With r2SCAN meta-GGA, we obtain for Sc2Zr3WN6 [C2/m, no. 12] a volume of 11.4 Å³/atom.
With r2SCAN+rVV10, we obtain for AgHgCd2InTeS4 [P1, no. 1] a volume of 26.4 Å³/atom.
With r2SCAN meta-GGA, we obtain for Pa2U2Hf5P10 [P-1, no. 2] a volume of 20.7 Å³/atom.
With r2SCAN meta-GGA, we obtain for Ta36Si17C18Sb [P-6m2, no. 187] a volume of 13.8 Å³/atom.
Calculations on NaSrSb [P-62m, no. 189] with r2SCAN meta-GGA yield a volume of 31.9 Å³/atom.
With r2SCAN meta-GGA, we obtain for 2H-vanadium disulfide a volume of 18.6 Å³/atom.
When SrTa2O6 (Pnma) is measured, the volume is 13.12 Å³/atom (diffraction). With r2SCAN meta-GGA, we obtain for strontium metatantalate [P-31m, no. 162] a volume of 14.4 Å³/atom.
With r2SCAN meta-GGA, we obtain for WIr2 [Pbcm] a volume of 14.7 Å³/atom.
Calculations on GeAs2Te4 [P6_3mc, no. 186] with rev-vdW-DF2 yield a volume of 28.2 Å³/atom.
Calculations on CuNiAsO4 [Cmcm, no. 63] with r2SCAN+U yield a volume of 10.8 Å³/atom.
Calculations on TiSeS [P-3m1, no. 164] with r2SCAN+rVV10 yield a volume of 20.7 Å³/atom.
Calculations on MnTi2O4 spinel with r2SCAN meta-GGA yield a volume of 11.2 Å³/atom.
Calculations on Ga3Te2S [C2/m, no. 12] with optB86b-vdW yield a volume of 28.1 Å³/atom.
In the lab, LiUN2 (I41/amd) shows a volume of 13.31 Å³/atom (diffraction). With r2SCAN meta-GGA, we obtain for LiUN2 [I4_1/amd, no. 141] a volume of 13.4 Å³/atom.
With r2SCAN+rVV10, we obtain for NiAuZn [P4/nmm, no. 129] a volume of 13.5 Å³/atom.
Calculations on SrCa2N2 [P-3m1, no. 164] with r2SCAN meta-GGA yield a volume of 18.4 Å³/atom.